Calculated properties

Q: What does r2SCAN give for 1T-CrTe2 (space group P-3m1)?
A: The longitudinal speed of sound is 2.79 km/s, the transverse speed of sound is 1.44 km/s and the Debye temperature is 153 K.

Q: What does PBEsol give for vulcanite CuTe (space group Pmmn)?
A: The longitudinal speed of sound is 2.61 km/s, the transverse speed of sound is 1.51 km/s and the Debye temperature is 172 K.

Task: estimate the LAK result for pyrochlore neodymium zirconate.
Answer: longitudinal speed of sound 6.90 km/s, transverse speed of sound 3.87 km/s and Debye temperature 528 K
Measurements on Nd2Zr2O7 (Fd-3m) find a Debye temperature of 514 K (pyrochlore, powder, calorimetric, heat capacity).

Q: What does r²SCAN+rVV10 give for CsH2PO4 (space group P21/m)?
A: The longitudinal speed of sound is 3.54 km/s, the transverse speed of sound is 1.86 km/s and the Debye temperature is 247 K.

Q: What does SCAN give for BaMn₂Sb₂ (space group I4/mmm)?
A: The longitudinal speed of sound is 3.31 km/s, the transverse speed of sound is 1.85 km/s and the Debye temperature is 200 K.
In the lab, BaMn2Sb2 (I4/mmm) shows a Debye temperature of 202 K (tetragonal ThCr2Si2-type, calorimetric, heat capacity).

Q: What does PBE give for rock-salt lead telluride (space group Fm3̄m)?
A: The longitudinal speed of sound is 3.00 km/s, the transverse speed of sound is 1.75 km/s and the Debye temperature is 169 K.
Measurements on it find a longitudinal speed of sound of 2900 m/s (NaCl type), a transverse speed of sound of 1.559 km/s and a Debye temperature of 125 K (cubic, single crystal).

Q: What does PBEsol give for B₂CeCo₃ (space group P6/mmm)?
A: The longitudinal speed of sound is 6.71 km/s, the transverse speed of sound is 3.74 km/s and the Debye temperature is 562 K.
Experiment gives B2CeCo3 (P6/mmm) a Debye temperature of 278 K (calorimetric, specific heat).

Task: estimate the r²SCAN+rVV10 result for CoGe₃La (space group I4mm).
Answer: longitudinal speed of sound 5.02 km/s, transverse speed of sound 2.86 km/s and Debye temperature 359 K